DFT results

formula & space group & system & method & remark & result & expt. \\
\hline
Ni5Al3 & Cmmm & +3% biaxial strain in the (010) plane & EAM (force field) & without LO-TO splitting & top optical phonon 382 cm⁻¹ & - \\
niobium monosulfide (NbS) & P-6m2 & - & DFT-PBEsol & - & resistivity at 300 K 16 μΩ cm & - \\
Y2SeSCl2 & Pmm2 & - & DFT (LDA) & doubtful: it includes the strain energy of another functional's geometry & energy of mixing from YSCl and YSeCl in the Pmmn structure 9.735 meV/atom & - \\
ordered Hg0.5Mg0.5Se0.75Te0.25 & P-4m2 & -0.8% biaxial strain in the (100) plane & DFT-PBEsol & without LO-TO splitting & top optical phonon 287 cm⁻¹ & - \\
Ag2PbSe2O8 & R-3m & - & DFT-r2SCAN & - & lowest optical phonon at the zone centre (negative if imaginary) -105.3 cm⁻¹; mean electronic relative permittivity 3.983; long-wavelength refractive index (mean over directions) 1.996; birefringence (extraordinary less ordinary index) 0.012 & - \\
LaNiZnGe2 & I-4m2 & - & HISS+SOC & - & density of states within about 0.2 eV of the Fermi level 0.200 states/eV per atom & - \\
KNaTa2O6 & Fm-3m & - & DFT-PBEsol & - & shear modulus (Hill average) 123.5 GPa; Young's modulus (Hill average) 308.7 GPa; elastic constant C11 464.8 GPa; elastic constant C12 76.14 GPa; elastic constant C44 90.43 GPa & - \\
sodium tetrathiotantalate (Na3TaS4) & P-43m & - & SOGGA & doubtful & hole mass (harmonic mean over directions) 4.321 m_e & - \\
RbInO2 & R3m & - & MACE-MPA-0 (machine-learned potential) & without LO-TO splitting & top optical phonon 431 cm⁻¹ & - \\
ZnPb3Te4 & R3m & - & DFT-r2SCAN & - & hole mass (harmonic mean over directions) 0.455 m_e & - \\
IrPdCuAl & F-43m & - & SOGGA11 & - & volume 14 Å³ per atom & - \\
NbAsS & Immm & - & BEEF-vdW & - & energy of formation -0.7 eV per atom & - \\
CaAg5Mg & I-4m2 & - & DFT-PBEsol & - & energy of formation -0.2 eV per atom & - \\
Cs2Rb2BeAsP & R3m & - & DFT-PBEsol & - & mean electron mass 0.27 electron masses & - \\
CoFePt2 & I-4m2 & - & PET-OMat-S (machine-learned potential) & not the ground state & elastic constant C44 110.3 GPa; Poisson's ratio (Hill average) 0.263; longitudinal speed of sound in a polycrystal 3.889 km/s; transverse speed of sound in a polycrystal 2.205 km/s; elastic Debye temperature 304.6 K & - \\
Sn3Se4Te2 & P-3m1 & - & rVV10 & - & lowest optical phonon at the zone centre (negative if imaginary) 19.73 cm⁻¹ & - \\
In4Al2PSb5 & P3m1 & +3% biaxial strain in the (0001) plane & DFT-PBEsol & - & lowest optical phonon at the zone centre (negative if imaginary) 24.01 cm⁻¹ & - \\
YTiInAl & P4mm & - & r2SCAN+SOC & not the ground state & net moment 0.3 μB per atom & - \\
BeHgS2 & P-4m2 & - & vdW-DF3-opt2 & - & lowest optical phonon at the zone centre (negative if imaginary) 58.14 cm⁻¹ & - \\
LaScPt2Ge2 & P-3m1 & - & SevenNet-l3i5 (machine-learned potential) & - & shear modulus (Hill average) 27.98 GPa; Young's modulus (Hill average) 77.23 GPa; elastic constant C11 183.3 GPa; elastic constant C12 122.0 GPa; elastic constant C13 73.75 GPa; elastic constant C33 115.9 GPa & - \\
MnNi2Al3 & P4/mmm & - & SOGGA & - & energy of formation -0.5 eV per atom & - \\
NaAu3TiS4 & P-43m & - & PET-MAD-S 1.6 (machine-learned potential) & - & shear modulus (Hill average) 18.53 GPa; Young's modulus (Hill average) 49.93 GPa; elastic constant C11 93.89 GPa; elastic constant C12 34.99 GPa; elastic constant C44 13.46 GPa; Poisson's ratio (Hill average) 0.348 & - \\
NaZnTeH & R-3m & - & DFT-r2SCAN & - & volume 22 Å³ per atom & - \\
KCuGaBO4 & I-4 & - & MACE-MPA-0 (machine-learned potential) & - & energy of formation -1.7 eV per atom & - \\
Cu4Zn2SiGeS8 & Pm & on the lattice of Cu4Cd2SiGeS8 & DFT-HSE06 & without LO-TO splitting & top optical phonon 493 cm⁻¹ & - \\
CaCdAg4S4 & C2/m & - & DFT (LDA) & - & lowest optical phonon at the zone centre (negative if imaginary) 19.93 cm⁻¹ & - \\
Sr3TiAl2O9 & P-3m1 & -0.5% biaxial strain in the (0001) plane & DFT-HSE06 & - & theoretical band gap 0.0 eV & - \\
Mn2Co3Al & Cmmm & - & rev-vdW-DF2 & doubtful: it includes the strain energy of another functional's geometry & energy of formation -0.2 eV per atom & - \\
fct iron platinum & - & - & WC & - & density of states within about 0.2 eV of the Fermi level 0.678 states/eV per atom; mean Fermi velocity 4.948 10⁵ m/s; spin polarisation near the Fermi level -39.73 %; largest spin moment on one atom 2.943 μB & ordered moment 2.8 μB (for Fe, by neutron diffraction, on a bulk sample) \\
ordered Ba0.5Sr0.5Te & P4/mmm & at 3 GPa & PET-OMAD-S (machine-learned potential) & - & volume 36 Å³ per atom & - \\
TiNbC2 & R3m & on the lattice of TiCrC2 & DFT-PBEsol & without LO-TO splitting & top optical phonon 870 cm⁻¹ & - \\
Ta2W3Mo4 & P-3m1 & - & DFT-HSE06 & - & theoretical band gap 0.0 eV & - \\